Calculated properties

compound; symmetry; case; functional; remark; result; experiment
monoclinic YGa5N6; Cm; -; MACE-MPA-0 (machine-learned potential); -; "shear modulus (Hill average) 48.52 GPa; Young's modulus (Hill average) 129.7 GPa; Poisson's ratio (Hill average) 0.336; longitudinal speed of sound in a polycrystal 5.851 km/s; transverse speed of sound in a polycrystal 2.906 km/s; elastic Debye temperature 417.7 K"; -
trigonal Hf6CN5; P-3m1; under uniaxial strain of -0.5% in the [1-100] direction; DFT (r2SCAN); -; "lattice constant a 3.198 Å; lattice constant c 15.69 Å; density 13.73 g/cm³; mean distance to the nearest neighbour 2.251 Å; shortest distance from Hf to its first shell of neighbours 2.243 Å; longest distance from Hf to its first shell of neighbours 2.310 Å"; -
WMoO6; -; free-standing 2D crystal, biaxially strained in plane by +4.5%; HSE06@PBE; doubtful; electron affinity 6.4 eV; -
orthorhombic MgCdGa2Al2O8; Imm2; under uniaxial strain of -1% in the [100] direction; DFT (r2SCAN); -; "longest distance from O to its first shell of neighbours 2.096 Å; mean transverse strain 0.280 %"; -
Bi2GaSbTe6; -; free-standing 2D crystal; DFT (PBEsol); -; theoretical smallest direct gap 0.652 eV; -
orthorhombic MnTe (manganese telluride); Cmc21; -; DFT (PBEsol); -; largest spin moment on one atom 3.923 μB; MnTe (P63/mmc): ordered moment = 4.35 μB (single crystal, for Mn, single-crystal neutron diffraction at 90 K)
trigonal HgZnSe2; P3m1; under an applied pressure of 1.5 GPa; hybrid DFT (HSE06); -; theoretical band gap 0.7 eV; -
MoPt2-type VPt2; -; +2.4% (100) biaxial strain; DFT (PBE); -; "density of states within about 0.2 eV of the Fermi level 0.720 states/eV per atom; mean Fermi velocity 4.587 10⁵ m/s; energy relative to the unstrained cell 24.92 meV/atom; mean in-plane stress, positive in tension 10.91 GPa"; -
In2O; Pn-3m; -; LAK; -; density of states within about 0.2 eV of the Fermi level 0.424 states/eV per atom; -
tetragonal LaTiO2S; P4/mmm; -; DFT (r2SCAN); -; density of states within about 0.2 eV of the Fermi level 0.380 states/eV per atom; -
α-quartz germanium dioxide; P3121; under an applied pressure of 5 GPa; PET-OMat-S (machine-learned potential); -; volume 13 Å³ per atom; GeO2 (P3221) at ambient pressure: volume = 13.53 Å³/atom (diffraction)
BAlAs2; P-4m2; -; DFT (PBE); -; "density 4.202 g/cm³; mean distance to the nearest neighbour 2.237 Å; lattice constant a 3.684 Å; lattice constant c 5.463 Å; mean distance from the As site to its 4 nearest neighbours 2.299 Å"; -
monoclinic GeSi8C3; Cm; under uniaxial strain of +2% in the [001] direction; PET-MAD-S 1.6 (machine-learned potential); -; volume 16 Å³ per atom; -
BaAl2TiO6; P4/mmm; -; DFT (r2SCAN); -; "density 5.420 g/cm³; mean distance to the nearest neighbour 1.981 Å; lattice constant a 3.727 Å; lattice constant c 7.392 Å; mean distance from the Ba site to its 12 nearest neighbours 2.773 Å"; -
cubic MnAg2Sn; Fm-3m; -; DFT (PBEsol); -; magnetic moment 1.0 μB per atom; -
cubic SrHF (strontium hydride fluoride); F-43m; -1.5% (001) biaxial strain; DFT (PBEsol); -; "lowest optical phonon at the zone centre (negative if imaginary) 231.7 cm⁻¹; mean electronic relative permittivity 2.844"; -